## TaRhCu2 (No. 119)
r2SCAN meta-GGA results
volume per atom: 13.5 Å³ per atom

## MnO (manganese monoxide) (No. 186), lattice fixed to that of CdO
r2SCAN meta-GGA results
avg. NN distance rNN: 2.172 Å
average distance from the Mn site to its 4 nearest neighbors: 2.196 Å

## ordered Cd0.5Hg0.25Zn0.25Te (No. 156), +4.5% shear deformation between [0001] and [11-20]
GGA-PBEsol results
lowest zone-center optical phonon frequency (negative if imaginary): 19.32 1/cm

## MgHg2Se2Te (No. 8)
r2SCAN meta-GGA results
calculated density: 6.479 g/cm³
avg. NN distance rNN: 2.652 Å
cell length a: 14.59 Å
b lattice parameter: 4.439 Å
c: 6.195 Å
conventional-cell β: 114.7 degrees

## Cu2Al (No. 164)
MS-PBEl results
ΔEf: -0.25 eV atom⁻¹
lab value: Cu2Al (γ): formation enthalpy -68.9 kJ/mol

## TaSi3CGe3 (No. 160)
HSE06 hybrid DFT results
ΔEf: 0.25 eV atom⁻¹

## ScTaO4 (scandium tantalate) (No. 13), lattice fixed to that of ScBiO4
GGA-PBEsol results
remark: without LO-TO splitting
ω_max(Γ): 744 1/cm

## PdCu3 (No. 25)
HISS results
theoretical Eg: 0.00 eV
lab value: PdCu3 (Fm-3m): band gap 0 eV (a metal, no gap)

## ordered In0.8Al0.2Sb0.6P0.4 (No. 8)
r2SCAN meta-GGA results
theoretical Eg: 0.43 eV

## LaAlTe2 (No. 6), -3.6% uniaxial strain parallel to [001]
r2SCAN meta-GGA results
lowest zone-center optical phonon frequency (negative if imaginary): 76.31 1/cm

## Sc7InO12 (No. 6)
HSE06 hybrid DFT results
theoretical minimum vertical band gap: 4.305 eV

## NbS2 (niobium disulphide) (No. 166), at a pressure of 0.5 GPa
r2SCAN+rVV10 results
volume per atom: 19.9 Å³ per atom

## Ti3Zn2Ga (No. 164), lattice fixed to that of Sc3Zn2Ga
HSE06 hybrid DFT results
DOS within ~0.2 eV of EF: 0.605 states/eV per atom

## ZrNbAl4 (No. 191)
DFT-LDA results
volume per atom: 16.5 Å³ per atom

## RhNiCuAl3 (No. 99)
MACE-MPA-0 (machine-learned potential) results
lowest zone-center optical phonon frequency (negative if imaginary): 105.6 1/cm

## MoNi (No. 11)
EAM (force field) results
lowest zone-center optical phonon frequency (negative if imaginary): 72.98 1/cm

## TiGe2 (I4/mmm)
DFT-LDA results
volume per atom: 15.3 Å³ per atom
lab value: TiGe2 (Fddd): volume 15.97 Å³/atom (diffraction)

## In3GaAlP5 (R3m), on the lattice of In3GaAlAs5
SOGGA11-X results
theoretical Eg: 2.72 eV

## C49 zirconium disilicide, at a pressure of 3 GPa
MS-PBEl results
DOS within ~0.2 eV of EF: 0.216 states/eV per atom

## PtNi (R-3m), +1% biaxial strain in the (11-20) plane, other dimensions held
SevenNet-l3i5 (machine-learned potential) results
lowest zone-center optical phonon frequency (negative if imaginary): 127.3 1/cm

## InGaAlN3 (No. 156), -3% isotropic strain within the (11-20) plane
vdW-DF-C09 results
theoretical minimum vertical band gap: 0.999 eV

## ScSF (No. 129)
rev-vdW-DF2 results
volume per atom: 13.7 Å³ per atom

## CuPN2 (No. 122), -0.8% isotropic strain within the (110) plane
PET-OMat-S+D3(BJ) (machine-learned potential) results
volume per atom: 9.4 Å³ per atom

## LaPd2Au (No. 123)
GGA-PBEsol results
bulk modulus K: 126 GPa